First-principles data

We ran DFT-PBEsol on Ga3Al4N7 (space group R3m) and found that its volume per atom is 10.9 A^3/atom.
When YTlGeBr6 (space group P312) is calculated with DFT (LDA), the volume per atom is 32.1 A^3/atom.
We ran MACE-MPA-0 (machine-learned potential) on EuSc2O4I (space group P4/mmm) (remark: without LO-TO splitting) and found that its maximum zone-center phonon frequency (no LO-TO splitting) is 487 cm^-1.
When CsLi2TeI (space group I4mm) is calculated with DFT-PBEsol, the c33 is 20.69 GPa, the c44 is 7.96 GPa, the VRH Poisson's ratio is 0.244, the polycrystalline P-wave velocity is 2.541 km s⁻¹, the transverse sound velocity v_t of the polycrystalline aggregate is 1.479 km s⁻¹ and the Debye characteristic temperature from elastic data is 153.2 K.
When Cd2STe (space group P-4m2) (+1.2% uniaxial strain along [100]) is calculated with hybrid DFT (HSE06), the theoretical direct band gap is 1.345 eV.
When ordered H2Mg0.5Cd0.5O2 (space group P1) is calculated with DFT (LDA) (remark: doubtful), the reciprocal of the direction-averaged inverse hole effective mass is 1.193 mₑ.
When PtNiAgAl3 (space group P4mm) (in the PtNiCuAl3 lattice) is calculated with DFT (LDA), the density of electronic states g(E) within roughly 0.2 eV on either side of the Fermi level is 0.273 states/eV per atom.
As measured, BiO2 (C2/c) has a volume of 13.98 Å³/atom (diffraction). We ran vdW-DF3-opt1 on BiO2 (space group C2/c) and found that its volume per atom is 14.2 A^3/atom.
When Ga2InN2Sb (space group Cm) is calculated with PET-OMat-S (machine-learned potential), the G_VRH is 41.35 GPa, the Hill-averaged Young's modulus is 107.5 GPa, the VRH Poisson's ratio is 0.299, the polycrystalline P-wave velocity is 4.791 km s⁻¹, the transverse sound velocity v_t of the polycrystalline aggregate is 2.564 km s⁻¹ and the Debye characteristic temperature from elastic data is 326.7 K.
We ran PET-OMat-S (machine-learned potential) on Ga2SeTeS (space group Cc) and found that its G_VRH is 18.82 GPa, its Hill-averaged Young's modulus is 45.30 GPa, its highest Γ-point phonon frequency of the simulation cell is 286.4 cm^-1, its energy of mixing ΔE_mix (reference states: Ga2SeTe2 and Ga2SeS2, both in space group Imm2) is 18.07 meV atom⁻¹, its VRH Poisson's ratio is 0.203 and its polycrystalline P-wave velocity is 3.319 km s⁻¹.
We ran HSE12s on HfPt5 (space group Cmmm) and found that its theoretical band gap E_g is 0.00 eV.
We ran hybrid DFT (HSE06) on ordered Ga0.5Al0.5Sb (space group Pmc2_1) and found that its theoretical direct band gap is 1.097 eV and its reciprocal of the direction-averaged inverse hole effective mass is 0.170 mₑ.
When Cu4Si (space group I4/m) is calculated with hybrid DFT (HSE06), the frequency of the lowest Γ-point optical mode (negative values denote imaginary frequencies) is 118.3 cm^-1.
We ran DFT (r2SCAN) on MgPb2S3 (space group Immm) and found that its volume per atom is 23.7 A^3/atom.
When NaTaN2 (space group R-3m) is calculated with DFT-PBEsol, the electron effective mass is 0.60 mₑ.
We ran DFT-PBEsol on Au3In (space group Pm-3m) and found that its density of electronic states g(E) within roughly 0.2 eV on either side of the Fermi level is 0.314 states/eV per atom and its mean carrier speed at the Fermi energy is 11.62 10⁵ m/s.
We ran DFT-PBEsol on In6P2As3Sb (space group Pmm2) and found that its G_VRH is 26.88 GPa, its Hill-averaged Young's modulus is 69.54 GPa, its VRH Poisson's ratio is 0.294, its H_V (empirical estimate) is 4.059 GPa, its polycrystalline P-wave velocity is 4.134 km s⁻¹ and its transverse sound velocity v_t of the polycrystalline aggregate is 2.234 km s⁻¹.
When Ga6AlAsSb6 (space group Imm2) (+0.5% uniaxial deformation along [100]) is calculated with hybrid DFT (HSE06) (remark: without LO-TO splitting), the maximum zone-center phonon frequency (no LO-TO splitting) is 329 cm^-1.
We ran DFT (r2SCAN) on La2AuSi (space group Amm2) and found that its electron-phonon coupling constant λ is 0.831 and its electron mean free path λ (300 K) is 2.459 nm.
We ran DFT-PBEsol on KRuO3 (space group P2_1/m) and found that its total magnetic moment per atom is 0.12 μ_B/atom.
We ran hybrid DFT (HSE06) on Mn2OsSi (space group F-43m) (remark: not the ground state) and found that its E_f is -0.13 eV atom⁻¹.
We ran DFT-PBEsol on Lu6SeS12 (space group R-3) and found that its theoretical band gap E_g is 0.00 eV.
When ordered Rb1.5K0.5S (space group P-4m2) is calculated with DFT (r2SCAN), the electron effective mass is 0.36 mₑ.
When ordered Sc0.2In0.6Ga0.2N (space group R3m) is calculated with DFT-PBEsol, the E_f is -0.40 eV atom⁻¹.
When SrAl2S4 (space group I422) (on the lattice of BaAl2S4) is calculated with DFT-PBEsol, the frequency of the lowest Γ-point optical mode (negative values denote imaginary frequencies) is 55.38 cm^-1.
When BaHSBr (space group P6_3mc) is calculated with hybrid DFT (HSE06), the volume per atom is 30.2 A^3/atom.
We ran DFT (LDA) on ordered Al0.5Ga0.5Sb0.75As0.25 (space group P3m1) and found that its c44 is 26.19 GPa, its VRH Poisson's ratio is 0.271, its H_V (empirical estimate) is 4.857 GPa, its polycrystalline P-wave velocity is 4.553 km s⁻¹, its transverse sound velocity v_t of the polycrystalline aggregate is 2.554 km s⁻¹ and its Debye characteristic temperature from elastic data is 283.2 K.
When Ba2BiSbO6 (space group C2/m) (+1% uniaxial strain along [100]) is calculated with BLYP+D3, the theoretical band gap E_g is 1.31 eV.
When Cd2Mg3ZnS6 (space group P1) is calculated with MACE-MPA-0 (machine-learned potential), the G_VRH is 19.71 GPa, the Hill-averaged Young's modulus is 52.97 GPa, the VRH Poisson's ratio is 0.344, the polycrystalline P-wave velocity is 5.037 km s⁻¹, the transverse sound velocity v_t of the polycrystalline aggregate is 2.460 km s⁻¹ and the Debye characteristic temperature from elastic data is 286.8 K.
When KB2BiO6 (space group R-3) (in the KB2SbO6 lattice) is calculated with r²SCAN+D3(BJ), the mean clamped-ion dielectric constant is 3.423, the polarization-averaged long-wavelength refractive index is 1.850 and the optical anisotropy Δn (n_e − n_o) is -0.337.
We ran PBEsol+DMFT on TiSi2C3 (space group Pmm2) and found that its theoretical band gap E_g is 1.11 eV.
When KTaF6 (space group Fm-3m) is calculated with DFT (r2SCAN) (remark: without LO-TO splitting), the maximum zone-center phonon frequency (no LO-TO splitting) is 696 cm^-1.